First-principles data

Formula  Symmetry  Case  expt.  Method  Remark  Result
orthorhombic In6AlGaSe8  Amm2  keeping the In6AlGaTe8 lattice  -  r2SCAN  -  mean nearest-neighbor separation 2.626 Å; Se-site bond length averaged over the 2 nearest neighbours 2.555 Å
rhombohedral MnCo2TiO6  R3  -  -  PET-OMat-S (machine-learned potential)  -  C44 55.26 GPa; ν_VRH 0.321; longitudinal wave velocity of the polycrystalline aggregate 7.059 km s⁻¹; transverse acoustic velocity vT in polycrystalline form 3.625 km s⁻¹; elastic Debye temperature θD 555.1 K
trigonal SnSiC2  P3m1  -  -  MACE-MPA-0 (machine-learned potential)  without LO-TO splitting  highest Γ-point phonon frequency 705 cm⁻¹
diamond cubic Sn  -  -0.75% (001) biaxial strain  Sn (diamond cubic (alpha-Sn), Fd-3m): highest zone-centre phonon = 198 cm⁻¹ (film, 300 K, Raman spectroscopy)  LDA  without LO-TO splitting  highest Γ-point phonon frequency 195 cm⁻¹
hexagonal HfZrN2  P-6m2  uniaxial strain ∥ [1-100]: +1%  -  PET-OMAD-S (machine-learned potential)  -  E_strained − E_unstrained 1.352 meV/atom; axial stress under uniaxial loading (tensile positive) 3.692 GPa
trigonal AlGaN2  P3m1  -  -  PET-OMat-S (machine-learned potential)  -  average volume per atom 11.2 Å^3/atom
trigonal CdSiCS  P3m1  -  -  PBEsol  -  elastic Debye temperature θD 477.4 K
orthorhombic HfVSiGe  Pmm2  pressure: 10 GPa  -  PBEsol  -  electronic density of states near the Fermi level (within about 0.2 eV) 0.481 states/eV per atom
monoclinic MgHgZn2Te4  Cm  -  -  PET-OMat-S (machine-learned potential)  -  G_VRH 16.57 GPa; isotropic Young's modulus in the Voigt–Reuss–Hill (VRH) scheme 43.31 GPa; ν_VRH 0.307; longitudinal wave velocity of the polycrystalline aggregate 3.280 km s⁻¹; transverse acoustic velocity vT in polycrystalline form 1.732 km s⁻¹; elastic Debye temperature θD 180.6 K
tetragonal Pb2TiSnO6  P4/mmm  pressure: 5 GPa  -  PET-OMat-S (machine-learned potential)  -  average volume per atom 12.9 Å^3/atom
monoclinic Tb2Mn12B7  Pm  -  -  PBE  -  average volume per atom 10.6 Å^3/atom
Ge4SSe2Te  Pm  -1% biaxial strain in the (001) plane  -  rev-vdW-DF2  -  average volume per atom 23.9 Å^3/atom
trigonal InAlAsSb  P3m1  uniaxial strain ∥ [11-20]: -2%  -  LDA  -  electronic density of states near the Fermi level (within about 0.2 eV) 0.051 states/eV per atom; E_strained − E_unstrained 2.444 meV/atom; axial stress under uniaxial loading (tensile positive) -1.442 GPa
tetragonal RhPtAl2  P4/mmm  -  -  PBEsol  without LO-TO splitting  highest Γ-point phonon frequency 391 cm⁻¹
AlIn3SbN3  R3m  -  -  PBE+D3  -  formation enthalpy 0.05 eV atom⁻¹
Cd3SnTe4  Pm-3m  -  -  PBEsol  -  min. optical phonon freq. at Γ (imag. as negative) 31.06 cm⁻¹